First-principles data

Compound  Space group  Case  Functional  Remark  Result  expt.
ordered W₀.₅Mo₀.₅N  P-3m1  uniaxially strained by -0.5% along [0001]  GGA-PBEsol  -  unit cell dimension a 2.834 Å; lattice parameter c 5.673 Å; mass density 12.95 g/cm3; average distance from each atom to its closest neighbor 2.163 Å; shortest bond length from W to its first coordination sphere 2.162 Å; maximum first-shell bond length around tungsten 2.162 Å  -
ZrSiC₂  P6₃mc  (0001)-plane biaxial strain: +0.75%  GGA-PBE  -  hole effective mass mh* harmonically averaged over directions 0.804 m0; strain-induced change in total energy 1.419 meV atom⁻¹; average in-plane normal stress (+ tensile, − compressive) 2.257 GPa  -
ordered GaSe₀.₇₅S₀.₂₅  Pm  -  PBE+D3(BJ)  -  mass density 4.811 g/cm3; average distance from each atom to its closest neighbor 2.423 Å; unit cell dimension a 6.452 Å; b-axis length 3.728 Å; lattice parameter c 8.148 Å; conventional-cell β 105.2 deg  -
B2 ruthenium monosilicide  -  +3.6% shear, axes [001] and [110]  GGA-PBEsol  without LO-TO splitting  highest Γ-point phonon frequency 286 1/cm  -
In₂AlSbAs₂  P3m1  (0001)-plane biaxial strain: -1.6%  GGA-PBEsol  without LO-TO splitting  highest Γ-point phonon frequency 343 1/cm  -
Cd2SSe  Pm  -0.5% uniaxial strain along [100]  PET-MAD-S 1.6 (machine-learned potential)  -  strain-induced change in total energy 0.096 meV atom⁻¹; uniaxial stress (tension positive) -0.228 GPa  -
Rb₂NiTe₂  Immm  uniaxially strained by +1% along [010]  PBE0  -  calculated band gap 2.06 eV  -
tetragonal NaNbO3  P4/mbm  -  GGA-PBE  -  E_f -2.50 eV per atom  NaNbO3 (orthorhombic perovskite, Pbcm): formation enthalpy = -1299 kJ/mol (powder, 298 K, oxide melt solution calorimetry with thermochemical cycle)
Al4AsPS3  P-6m2  -  GGA-PBE  -  cell volume per atom 19.7 Å³ per atom  -
ordered Ba₀.₅Ca₀.₅Sb₂  Pm  (100)-plane biaxial strain: -3%, cell clamped out of plane  PW91  doubtful: the k-mesh, or the interpolation on it, may be too coarse  average DOS within approximately ±0.2 eV of the Fermi level 0.270 states/eV per atom  -
PbHgSSe  R3m  -  PW91  -  E_f -0.41 eV per atom  -
NbW6  Fmmm  -3% uniaxial strain along [100]  PET-MAD-S 1.6 (machine-learned potential)  -  strain-induced change in total energy 13.99 meV atom⁻¹; uniaxial stress (tension positive) -9.217 GPa  -
InGaTe2  R3m  -  PBE+D3(BJ)  -  compression modulus 25 GPa  -
CdPtF₆  R-3  -  HSEsol  -  calculated min. direct gap 4.134 eV  -
wurtzite aluminum monophosphide  -  -  GGA-PBE  -  cell volume per atom 20.9 Å³ per atom  -
PVO₃  P4mm  P = 5 GPa  GGA-PBEsol  -  cell volume per atom 11.1 Å³ per atom  -
RuCoIrSi6  Imm2  -  DFT-LDA  -  average DOS within approximately ±0.2 eV of the Fermi level 0.347 states/eV per atom  -
SnGeO4  Cmmm  +2.4% uniaxial strain along [010], other dimensions held  rigid-ion Morse (force field)  -  frequency of the lowest Γ-point optical mode (negative values denote imaginary frequencies) 149.3 1/cm  -
ScVB₄  Pmmm  -  optB88-vdW  -  average DOS within approximately ±0.2 eV of the Fermi level 0.205 states/eV per atom  -
cubic barium difluoride  Fm-3m  (110)-plane biaxial strain: -3%  GGA-PBE  -  calculated band gap 6.67 eV  unstrained BaF2 (Fm-3m): band gap = 10.6 eV (probably a direct gap, at 298 K, by two-photon absorption)
Pt₆Ge₂Si  P-6  (11-20)-plane biaxial strain: -2.4%, cell clamped out of plane  GGA-PBEsol  -  average DOS within approximately ±0.2 eV of the Fermi level 0.187 states/eV per atom; strain-induced change in total energy 25.74 meV atom⁻¹; average in-plane normal stress (+ tensile, − compressive) -12.36 GPa  -
bismuth sulphide  R-3m  -  PET-OMat-S (machine-learned potential)  -  cell volume per atom 24.2 Å³ per atom  Bi2S3 (Pnma): volume = 25.36 Å³/atom (diffraction)
lead(II) selenite  -  nanosheet, -1.5% equibiaxial in-plane strain  GGA-PBEsol  -  hole effective mass mh* harmonically averaged over directions 2.338 m0; strain-induced change in total energy 1.347 meV atom⁻¹; mean in-plane 2D stress (positive = tensile) -0.381 N/m  -
Y₂InGaS₆  P-6m2  -  DFT-LDA  without LO-TO splitting  highest Γ-point phonon frequency 369 1/cm  -